According to PBE, cubic ordered CdSe$_{0.75}$S$_{0.25}$ (P$\bar{4}$3m, No. 215) has a mean atomic volume of 28.8 Å3/atom.
According to PBEsol, La2BiScO6 (P4/mmm) has a mean atomic volume of 14.9 Å3/atom.
According to PET-OMAD-S (machine-learned potential), tetragonal CuGaSe$_2$ (P$\bar{4}$m2, No. 115) has a mean atomic volume of 21.5 Å3/atom. In experiments on CuGaSe2 (I-42d), the volume is 21.76 Å³/atom (293 K, diffraction).
According to PET-OMat-S (machine-learned potential), cubic Cs$_2$TiCl$_6$ (Fm$\bar{3}$m, No. 225) (at p = 4 GPa) has a mean atomic volume of 26.3 Å3/atom. When Cs2TiCl6 (Fm-3m) at ambient pressure is measured, the volume is 29.64 Å³/atom (diffraction).
According to LDA, trigonal MgZnSSe (P3m1, No. 156) has a mean atomic volume of 21.8 Å3/atom.
According to PBE+U, hexagonal RbCrS$_2$O$_6$ (P6$_3$mc, No. 186) has a mean atomic volume of 16.2 Å3/atom.
According to LDA, rhombohedral ReSTe (R3m, No. 160) (at p = 2 GPa) has a mean atomic volume of 19.1 Å3/atom. When ReSTe (F-43m) at ambient pressure is measured, the volume is 21.19 Å³/atom (diffraction).
At the PBE level, cubic K$_2$AgLuCl$_6$ (Fm$\bar{3}$m, No. 225) (at p = 2 GPa) shows a mean atomic volume of 28.0 Å3/atom.